Computed values

| Formula | Space group | Case | Theory | Remark | Result | experiment |
|---|---|---|---|---|---|---|
| Hf2ZrCN2 | Immm | (100) surface, 9.7 Å film | HSE06 hybrid DFT | doubtful: it includes the strain energy of another functional's geometry | surface energy 3.26 J/m^2 | - |
| Cl1 Pr1 Te1 | P4/nmm, No. 129 | point defect Se$_\text{Cl}$, x_Se = 25% | HSEsol | doubtful: the k-mesh, or the interpolation on it, may be too coarse | net μ$_{spin}$ per cell 7.75 μ_B | - |
| HgIn4As4Se | R3m | (11-20) surface, 4.3 Å film | r2SCAN meta-GGA | - | IP 5.45 eV | - |
| Ga1 N2 Sc1 | R$\bar{3}$m, No. 166 | neutral point defect Ga$_\text{Sc}$, 28-atom supercell | GW (G₀W₀@PBE) | - | computed largest spacing between adjacent energy levels near the Fermi level 2.807 eV; computed E$_{LUMO}$ − E$_{HOMO}$ 2.807 eV | - |
| Mo8 Ta1(110) slab | I4/mmm, No. 139 | film thickness 20.0 Å | DFT (PBEsol) | - | work function Φ 4.62 eV | - |
| Ba1 Li3 O12 Ta4 | Im$\bar{3}$, No. 204 | neutral point defect V$_\text{Li}$, 40-atom supercell | r2SCAN meta-GGA | doubtful: the average over energy may be far from the value at the Fermi level itself, and can even change the other way | near-Fermi-level density of states (DOS, window half-width ≈ 0.4 eV) 0.107 states/eV per atom | - |
| Ga1 La1 Pd2(10$\bar{1}$0) slab | P6$_3$/mmc, No. 194 | film thickness 11.4 Å | r²SCAN+SOC | - | work function Φ 3.33 eV | - |
| Hf1 Ni2 Si2 | P4/nmm, No. 129 | point defect Ti$_\text{Hf}$, 1 of 8 replaced | MS-PBEl | doubtful: it includes the strain energy of another functional's geometry | substitution energy 0.62 eV | - |
| Al1 Hf2 | P6$_3$/mmc, No. 194 | - | r2SCAN meta-GGA | - | near-Fermi-level density of states (DOS, window half-width ≈ 0.4 eV) 0.794 states/eV per atom; Hill-averaged shear modulus G$_H$ 66.57 GPa; Young's modulus E in the Hill approximation 168.2 GPa; C$_{11}$ 210.6 GPa; C$_{12}$ 106.1 GPa; C$_{13}$ 52.08 GPa | - |
| Al7 Co1 | P2/m, No. 10 | point defect Ge$_\text{Al}$ (site 2 of 5), x_Ge = 7.14% | DFT (PBEsol) | - | near-Fermi-level density of states (DOS, window half-width ≈ 0.4 eV) 0.444 states/eV per atom | - |
| Ga2 In2 O8 Sn1 | C2/m, No. 12 | neutral point defect V$_\text{O}$ (next to 1 In and 2 Sn), 39-atom supercell | r2SCAN meta-GGA | - | computed largest spacing between adjacent energy levels near the Fermi level 2.101 eV; computed E$_{LUMO}$ − E$_{HOMO}$ 2.101 eV | - |
| Cr1 S2 Sb3 Se6 | C2/m, No. 12 | - | HSE06 hybrid DFT | - | computed bandgap 0.00 eV | - |
| Hf2Zr3N4 | P-3m1 | - | DFT-LDA | doubtful: it includes the strain energy of another functional's geometry | enthalpy of formation -2.14 eV atom⁻¹ | - |
| Bi3 Cs1 Mg4 | P4/mmm, No. 123 | neutral point defect V$_\text{Cs}$, 32-atom supercell | r2SCAN meta-GGA | - | computed largest spacing between adjacent energy levels near the Fermi level 1.052 eV; computed E$_{LUMO}$ − E$_{HOMO}$ 0.000 eV | - |
| Cd1 Pb6 Te7 | I4/mmm, No. 139 | point defect In$_\text{Pb}$ (site 2 of 3), 1 of 12 replaced | HSE06 hybrid DFT | doubtful: it includes the strain energy of another functional's geometry | substitution energy 0.46 eV | - |
| Se1 Si2 Te1 Zr2 | P4mm, No. 99 | point defect As$_\text{Si}$, 1 of 8 replaced | r²SCAN+rVV10 | - | near-Fermi-level density of states (DOS, window half-width ≈ 0.4 eV) 0.232 states/eV per atom | - |
| Ag1 Sn1 Te3 Y1(010) slab | P2$_1$/m, No. 11 | film thickness 8.5 Å | HSE06 hybrid DFT | - | computed E$_g$ (direct) 1.346 eV | - |
| Au4 Mg4 Sr3 | Immm, No. 71 | point defect Li$_\text{Au}$ (9-fold site), 1 of 12 replaced | r2SCAN meta-GGA | - | unit-cell parameter a 4.361 angstrom; cell length b 8.315 angstrom; cell length c 15.38 angstrom; average distance from the dopant site to its 9 nearest neighbors 3.112 angstrom; per-atom volume change ΔV/V$_0$ 1.245 % | - |
| Ti2Ru3RhAl2 | Pmm2 | neutral Rh vacancy, 32-atom cell | r2SCAN meta-GGA | - | near-Fermi-level density of states (DOS, window half-width ≈ 0.4 eV) 0.334 states/eV per atom | - |
| Se2 Te1 | C2, No. 5 | freestanding sheet, 1 monolayer | r²SCAN+D3(BJ) | - | cleaving energy 0.35 J/m^2 | - |
| titanium diselenide (TiSe$_2$) | C2/m, No. 12 | point defect Ta$_\text{Ti}$, 1 of 12 replaced | HSE06+D3(BJ) | - | near-Fermi-level density of states (DOS, window half-width ≈ 0.4 eV) 0.235 states/eV per atom | - |
| Ge1 Si10 Sn3 | Cm, No. 8 | neutral point defect V$_\text{Si}$ (site 6 of 10), 42-atom supercell | r2SCAN meta-GGA | - | average nearest-neighbor outward relaxation at the defect site -0.268 angstrom; maximum host-atom displacement 0.463 angstrom | - |
| Ni1 Pd1 Pt2 S8 | C2/m, No. 12 | - | r²SCAN+D3(BJ) | - | enthalpy of formation -0.41 eV atom⁻¹ | - |
| Y2Ga3Al3 | R-3m | neutral Al-on-Ga antisite, 32-atom cell | DFT (PBEsol) | - | near-Fermi-level density of states (DOS, window half-width ≈ 0.4 eV) 0.354 states/eV per atom | - |
| Al1 O4 W1(010) slab | P2$_1$/c, No. 14 | film thickness 9.0 Å | HISS | doubtful | computed bandgap 0.49 eV | - |
| Ca1 Cu2 Mg2 | C2/m, No. 12 | - | DFT (PBEsol) | - | near-Fermi-level density of states (DOS, window half-width ≈ 0.2 eV) 0.449 states/eV per atom; Hill-averaged shear modulus G$_H$ 22.13 GPa; Young's modulus E in the Hill approximation 57.36 GPa; isotropic Poisson ratio (VRH) 0.296; longitudinal wave velocity of the polycrystalline aggregate 4.712 km/s; aggregate shear-wave velocity V$_S$ 2.537 km/s | - |
| Ba2 Hf2 O7 Sr1 | I4/mmm, No. 139 | neutral point defect Sr$_\text{Hf}$, 24-site supercell, all Δμ = 0 relative to the elemental phases | DFT (PBEsol) | - | energy of formation 9.34 eV | - |
| Ba2 Cu4 Ge1 Sb3 | P$\bar{4}$m2, No. 115 | neutral point defect V$_\text{Cu}$ (site 1 of 3), 30-atom supercell | r²SCAN+SOC | - | near-Fermi-level density of states (DOS, window half-width ≈ 0.4 eV) 0.381 states/eV per atom | - |
| Al4 Ni1 Rh5 | P4/mmm, No. 123 | neutral point defect V$_\text{Rh}$ (site 1 of 3), 40-atom supercell | r2SCAN meta-GGA | - | average nearest-neighbor outward relaxation at the defect site -0.051 angstrom; maximum host-atom displacement 0.051 angstrom | - |
| Hf2CoCu3Al2 | P3m1 | neutral Hf vacancy (8-fold site), 32-atom cell | r2SCAN meta-GGA | - | near-Fermi-level density of states (DOS, window half-width ≈ 0.4 eV) 0.508 states/eV per atom | - |
| uranium antimonide (USb) | Fm$\bar{3}$m, No. 225 | (001) face, film thickness 9.1 Å | rMS-RPBEl | - | near-Fermi-level density of states (DOS, window half-width ≈ 0.2 eV) 1.776 states/eV per atom; spin polarization around the Fermi energy 80.18 %; largest local magnetic moment (spin contribution) 2.498 μ_B | - |
| Cu1 Rb2 S4 V1 | Fddd, No. 70 | - | r²SCAN+D3(BJ)-ATM | - | cell volume per atom 26.1 Å³/atom | volume 26.55 Å³/atom (293 K, diffraction) |